First-principles data

revPBE+D3(BJ) run on rhombohedral Cd1 Cl2 (space group R-3m), under biaxial strain of +3% in the (0001) plane finished: volume per atom = 25.2 Å³/atom; vs lab value: unstrained Cd1 Cl2 (R-3m): volume = 24.94 Å³/atom (diffraction)
DFT (r2SCAN) run on B2 TiCu (space group Pm-3m) finished: volume per atom = 14.4 Å³/atom; vs lab value: TiCu (P4/mmm): volume = 14.08 Å³/atom (diffraction)
DFT (LDA) run on tetragonal Al1 La2 Mn1 O6 (space group P4/mmm) finished: volume per atom = 10.6 Å³/atom
PET-MAD-S 1.6 (machine-learned potential) run on trigonal Al1 B1 Ga1 N3 (space group P3m1), under 7.5 GPa finished: volume per atom = 9.0 Å³/atom